Computed values

| crystal | space group | case | functional | remark | result | experimental value |
|---|---|---|---|---|---|---|
| monoclinic Ti3Hf4N7 | C2/m, No. 12 | [010] axis strained uniaxially by -2% | DFT-PBEsol | - | calculated electronic band gap 0.00 eV | - |
| hexagonal Co6ZrSi2Ge4 | P-6m2, No. 187 | - | DFT-PBE | doubtful: it includes the strain energy of another functional's geometry | formation energy per atom -0.34 eV per atom | - |
| BiFeO3 | P4mm | -1.5% biaxial strain in the (001) plane | rev-vdW-DF2 | - | volume 13.0 Å3/atom | unstrained BiFeO3 (R3c): volume 12.36 Å³/atom (296 K, diffraction) |
| orthorhombic Au7Pd | Cmmm, No. 65 | [100] axis strained uniaxially by -1% | WC | - | electronic DOS in a window of about ±0.2 eV centered on the Fermi energy 0.314 states/eV per atom; uniaxial stress σ (positive in tension) -0.372 GPa | - |
| monoclinic CaCdMg2Se4 | Cm, No. 8 | - | HSE06@PBE | - | calculated smallest direct gap 2.808 eV | - |
| monoclinic Ti2ThO6 | C2/c, No. 15 | [010] axis strained uniaxially by -1% | PET-MAD-S 1.6 (machine-learned potential) | - | volume 12.1 Å3/atom | unstrained Ti2ThO6 (C2/c): volume 12.07 Å³/atom (diffraction) |
| KLaTi2O6 | Fm-3m | - | DFT-r2SCAN | doubtful | hole effective mass (harmonic mean over directions) 1.243 m_0 | - |
| tetragonal EuLaP2O8 | I-4m2, No. 119 | (110) in-plane biaxial strain of -2% | PET-OMat-S (machine-learned potential) | - | volume 13.6 Å3/atom | - |
| monoclinic Hf2S3O | P2_1, No. 4 | (001) in-plane biaxial strain of +1.2% | DFT-PBE | - | volume 19.4 Å3/atom | - |
| monoclinic NiPd2CoGe4 | Pm, No. 6 | - | DFT-PBE | - | volume 15.3 Å3/atom | - |
| tetragonal Al4PSbAs2 | I-4, No. 82 | (001) in-plane biaxial strain of +1.6% | PBE0 | - | calculated electronic band gap 2.32 eV | - |
| rhombohedral In3ScO6 | R3, No. 146 | - | PET-OMat-S (machine-learned potential) | - | volume 13.0 Å3/atom | - |